Q: What does LAK give for cubic antiperovskite Sr₃NSb?
A: The formation energy from the elements is -1.02 eV/atom.

Task: estimate the DFT (PBEsol) result for MoWN₂ (P3m1, No. 156).
Answer: B0 301 GPa

Task: estimate the BLYP result for TiSiC₂ (P4̄m2, No. 115) (+2% biaxial strain in the (110) plane).
Answer: calculated Eg 0.35 eV

Q: What does DFT (PBE) give for fluorite-type LaH2 (Fm-3m)?
A: The lowest zone-centre optic mode frequency (negative when imaginary) is 791.3 1/cm.

Q: What does DFT (r2SCAN) give for AgCu2Sn (P-6m2)?
A: The unit-cell parameter a is 4.116 Å, the lattice parameter c is 4.836 Å, the mass density is 8.276 g cm⁻³ and the nearest-neighbor distance averaged over all atoms is 2.540 Å.

Q: What does PET-OMAD-S (machine-learned potential) give for anatase-type SnO2 (I41/amd)?
A: The polycrystalline shear modulus in the Voigt-Reuss-Hill approximation is 44.68 GPa, the E_VRH is 122.0 GPa, the second-order elastic constant C11 is 286.8 GPa, the second-order elastic constant C12 is 72.43 GPa, the second-order elastic constant C13 is 113.8 GPa and the second-order elastic constant C33 is 195.1 GPa.
Measurements on SnO2 (P42/mnm) find a Young's modulus of 262 GPa (single crystal, Voigt-Reuss-Hill average of ultrasonic elastic constants). Measurements on SnO2 (rutile, P42/mnm) find a shear modulus of 101.8 GPa.

Task: estimate the DFT (r2SCAN) result for SnSi₃ (Fmm2, No. 42) (-0.5% biaxial strain in the (001) plane).
Answer: volume per atom 24.5 Å^3/atom

Q: What does DFT (PBE) give for HfSiC2 (R3m) (-1.2% biaxial strain in the (0001) plane)?
A: The calculated Eg is 1.21 eV.

Task: estimate the hybrid DFT (HSE06) result for Al₂BP₃ (I4̄m2, No. 119) (+1% uniaxial strain along [100], other dimensions held).
Answer: calculated smallest valence-to-conduction band gap at the same k-point 1.736 eV

Q: What does DFT (PBE) give for Nb₂BAs (P6₃/mmc, No. 194)?
A: The formation energy from the elements is -0.72 eV/atom.

Q: What does optB88-vdW give for CaCN2 (R-3m)?
A: The calculated smallest valence-to-conduction band gap at the same k-point is 4.256 eV.

Task: estimate the DFT (PBEsol) result for D022 TaAl3 (I4/mmm).
Answer: volume per atom 15.6 Å^3/atom
In the lab, it shows a volume of 15.75 Å³/atom (293 K, diffraction).

Task: estimate the PET-MAD-S 1.6 (machine-learned potential) result for GaYN₂ (P4̄m2, No. 115).
Answer: volume per atom 14.6 Å^3/atom

Q: What does DFT (r2SCAN) give for LuRbS₂ (R3̄m, No. 166)?
A: The hole effective mass (harmonic mean over directions) is 0.534 m_e.

Task: estimate the DFT (r2SCAN) result for B2 CuSc (Pm-3m).
Answer: density of states within about 0.2 eV of the Fermi energy 0.637 states/eV per atom, Fermi-surface average of vF 5.425 10⁵ m/s, polycrystalline shear modulus in the Voigt-Reuss-Hill approximation 42.95 GPa, E_VRH 112.1 GPa, second-order elastic constant C11 141.2 GPa and second-order elastic constant C12 73.08 GPa

Task: estimate the DFT (PBEsol) result for hcp Zn (P63/mmc) (+1.2% uniaxial strain along [11-20]).
Answer: total EPC strength λ 0.397 and mean free path le of conduction electrons at 300 K 17.32 nm
Experimentally, unstrained Zn (P63/mmc) has an electron–phonon coupling constant of 0.38 (by McMillan's formula, from Tc and Debye temperature, mu* = 0.1).

Q: What does DFT (PBEsol) give for LiCsF₂ (P4/mmm, No. 123)?
A: The mass density is 3.531 g cm⁻³, the nearest-neighbor distance averaged over all atoms is 2.732 Å, the average distance between Li and its 6 nearest neighbours is 2.755 Å and the average distance between Cs and its 6 nearest neighbours is 2.755 Å.

Q: What does DFT (PBEsol) give for GeO₂ (germanium oxide) (P4₂/mnm, No. 136) (on the lattice of OsO2) (remark: without LO-TO splitting)?
A: The top zone-centre optical mode is 678 1/cm.
Measurements on unstrained GeO2 (rutile-type, P42/mnm) find a highest zone-centre phonon of 873 cm⁻¹ (300 K, micro-Raman spectroscopy).

Task: estimate the DFT (PBE) result for wurtzite boron monophosphide (+0.8% biaxial strain in the (11-20) plane).
Answer: hole effective mass (harmonic mean over directions) 0.364 m_e

Q: What does GW (G0W0@PBE) give for 2H-aluminium nitride (-0.5% biaxial strain in the (0001) plane)?
A: The calculated Eg is 5.88 eV.
When unstrained AlN (2H, P63mc) is measured, the band gap is 6.2 eV (300 K).

Q: What does PET-OMat-S (machine-learned potential) give for GaScN₂ (R3̄m, No. 166) (at 8 GPa)?
A: The volume per atom is 10.3 Å^3/atom.

Q: What does PBE0@PBE give for α-sodium aluminum dioxide (R3̄m, No. 166)?
A: The calculated Eg is 7.45 eV.

Task: estimate the DFT (LDA) result for AlB2-type tantalum diboride (-1% biaxial strain in the (11-20) plane).
Answer: density of states within about 0.2 eV of the Fermi energy 0.306 states/eV per atom, Fermi-surface average of vF 9.226 10⁵ m/s, free-carrier plasma energy averaged over all directions 9.258 eV and bulk resistivity × MFP, directional mean 5.771 10⁻¹⁶ Ω m²

Task: estimate the PET-OMAD-S (machine-learned potential) result for CdBa (Pm3̄m, No. 221).
Answer: polycrystalline P-wave velocity 2.647 km/s, transverse acoustic velocity vT in polycrystalline form 1.500 km/s and Debye temperature ΘD from the average sound velocity 150.7 K